First-principles data

When hexagonal V3Ga3N8 [P-6, no. 174] is calculated with DFT (PBEsol), the unit-cell edge length a is 8.137 Å and the unit-cell parameter c is 3.134 Å.
We ran r2SCAN meta-GGA on Ti substituting for Mg in LiMgPtSn [F-43m] (1 in 8) and found that its unit-cell edge length a is 6.423 Å, its average distance from the impurity site to the 8 nearest atoms is 2.739 Å and its change in average atomic volume is -0.450 %.
We ran r2SCAN+D3(BJ) on In(Ti) (next to 3 S and 3 Se) in trigonal SnTiS3Se [P3m1, no. 156] (1 in 6) and found that its unit-cell edge length a is 3.598 Å, its unit-cell parameter c is 23.98 Å, its average distance from the impurity site to the 6 nearest atoms is 2.693 Å and its change in average atomic volume is 1.518 %.
We ran DFT-LDA on In substituting for Si in wurtzite SiGe [P63mc] (12.5% In) and found that its unit-cell edge length a is 3.899 Å, its unit-cell parameter c is 6.532 Å, its average distance from the impurity site to the 4 nearest atoms is 2.540 Å and its change in average atomic volume is 3.276 %.
When Al(Mn) in monoclinic MnMg3O4 [C2/m, no. 12] (1 in 6) is calculated with DFT (PBEsol), the unit-cell edge length a is 9.993 Å, the unit cell dimension b is 2.995 Å, the unit-cell parameter c is 5.218 Å, the average distance from the impurity site to the 6 nearest atoms is 1.982 Å and the change in average atomic volume is -0.758 %.
When AgCu2Sn [P21/m] is calculated with DFT (PBE), the unit-cell edge length a is 5.004 Å, the unit cell dimension b is 4.490 Å, the unit-cell parameter c is 5.801 Å, the density ρ is 9.015 g/cm³, the mean nearest-neighbor separation is 2.682 Å and the cell angle beta (conventional cell) is 91.75 degrees.
We ran r2SCAN meta-GGA on Fe(Si) in wurtzite carborundum (1 in 18) and found that its unit-cell edge length a is 3.081 Å, its unit-cell parameter c is 5.071 Å, its average distance from the impurity site to the 4 nearest atoms is 1.980 Å and its change in average atomic volume is 0.882 %.
We ran DFT (PBE) on orthorhombic Al2In5P6As [Imm2, no. 44] and found that its unit-cell edge length a is 4.135 Å, its unit cell dimension b is 4.143 Å and its unit-cell parameter c is 41.05 Å.
Experimentally, NaAuF4 (I4/mcm) has a = 5.64, c = 10.49 Å (powder diffraction). We ran DFT (PBE) on tetragonal NaAuF4 (sodium tetrafluoroaurate(III)) [I4/mcm, no. 140] and found that its unit-cell edge length a is 5.783 Å and its unit-cell parameter c is 10.65 Å.
When trigonal Ba3N [P-31m, no. 162] is calculated with r2SCAN meta-GGA, the unit-cell edge length a is 7.760 Å and the unit-cell parameter c is 7.029 Å.
We ran DFT (PBE) on monoclinic AlIn7N8 [Pm, no. 6] and found that its unit-cell edge length a is 6.112 Å, its unit cell dimension b is 3.517 Å and its unit-cell parameter c is 11.41 Å.
When Cl(Se) in monoclinic Pd2Te2SeS [Pm, no. 6] (1 in 4) is calculated with DFT (PBE), the unit-cell edge length a is 5.026 Å, the unit cell dimension b is 3.896 Å, the unit-cell parameter c is 6.756 Å, the average distance from the impurity site to the 3 nearest atoms is 2.700 Å and the change in average atomic volume is 0.791 %.